Hf4CuZn3 (P4/mmm), neutral Hf-on-Zn antisite (site 2 of 2), 32-atom cell, from the pure elements by r²SCAN+SOC (remark: doubtful: it includes the strain energy of another functional's geometry) → formation energy 1.40 eV
Hf2Co2Au(100) surface (P4/mbm), slab thickness = 3.5 Å by HSE03 → total magnetic moment per atom 0.22 μB/atom
Co3CuAl2 (P4mm), (110) surface, 7.9 Å film by DFT (PBEsol) → calculated energy gap 0.00 eV
VMoO5(010) surface (Cm), slab thickness = 5.6 Å by r2SCAN meta-GGA → calculated energy gap 0.00 eV [experiment: bulk VMoO5 (P4/n): band gap = 1.6 eV (photoacoustic spectroscopy)]
LaNiO3 (C2/c) by DFT (PBEsol) (remark: doubtful) → largest local spin magnetic moment μ_spin 0.000 μB
TaNbMo2S8 (Pmm2), neutral Mo vacancy (site 1 of 2), 24-atom supercell, referenced to the pure elements by PET-OMat-S (machine-learned potential) (remark: doubtful: it includes the strain energy of another functional's geometry) → formation energy 6.25 eV
VCrFe2(110) surface (F-43m), slab thickness = 4.0 Å by AM05 → vacuum work function 4.42 eV
In2AlBSb4 (Pmm2), Be substituting for B, 1 in 4 by r²SCAN+D3(BJ) (remark: doubtful) → ΔE_sub -1.50 eV